DFT results

Be2GaAlAs2Te2 (space group Pm) by r²SCAN+rVV10 => V/N 23 A^3/atom
CsInSe₂ (cesium indium selenide) (space group C2/c) by r²SCAN+rVV10 => V/N 35 A^3/atom
CuMg₃₀GaV₁₆O₇₂ (space group P3) by r2SCAN => V/N 10 A^3/atom
intermetallic Co₂Al₅ (space group P6₃/mmc) by r2SCAN => V/N 13 A^3/atom; vs experimental value: volume 13.67 Å³/atom (diffraction)
W₃ZnC₂N₂ (space group P6₃/mmc) by r2SCAN => V/N 10 A^3/atom
InAlSe₃ (indium aluminum selenide) (space group Cc) by r2SCAN => V/N 27 A^3/atom
NaLiCa2Mn2V4(PO4)6 (space group P1) by r²SCAN+U => V/N 11 A^3/atom
ScHf₂TiC₄ (scandium hafnium titanium carbide) (space group R-3m) by r2SCAN => V/N 12 A^3/atom
Ta6Nb3Tl3N4 (space group P63/mcm) by PBEsol => V/N 15 A^3/atom
BaGe₄O₉ (space group P-6c2) by r2SCAN => V/N 14 A^3/atom; vs experimental value: BaGe4O9 (P3): volume 13.17 Å³/atom (diffraction)
Sb₂F₃ (space group R3) by r²SCAN+rVV10 => V/N 23 A^3/atom
Li4HgTeO6 (space group C2) by r2SCAN => V/N 10 A^3/atom
Cu2CdSnTe3Se (space group Cm) by r²SCAN+rVV10 => V/N 28 A^3/atom
KNaSi₄O₉ (space group P-1) by r2SCAN => V/N 15 A^3/atom
LuIn₃O₆ (lutetium indium oxide) (space group I2₁2₁2₁) by r2SCAN => V/N 13 A^3/atom
NaZr₄Ga₂N₂ (sodium zirconium gallium nitride) (space group P3m1) by r²SCAN+rVV10 => V/N 18 A^3/atom
Na₇HgIn₉Se₁₈ (sodium mercury indium selenide) (space group P312) by r²SCAN+rVV10 => V/N 24 A^3/atom
Hf3Ti9Sn3C8As3 (space group Pm) by r2SCAN => V/N 14 A^3/atom
3R-CuInO₂ by r2SCAN => V/N 14 A^3/atom; vs experimental value: volume 13.60 Å³/atom (diffraction)
NaSc₆HfTa₂C₆F₆ (space group C2/m) by r2SCAN => V/N 13 A^3/atom
PbPtTeO₆ (space group P-31c) by r2SCAN => V/N 14 A^3/atom
Rh (space group P4₁32) by r2SCAN => V/N 14 A^3/atom; vs experimental value: Rh (Fm-3m): volume 13.75 Å³/atom (diffraction)
Ta₃Ni₄Si₄ (tantalum nickel silicide) (space group Immm) by r2SCAN => V/N 13 A^3/atom
Ti₆BS₁₃Cl (space group R3) by HSE06+D3 => V/N 20 A^3/atom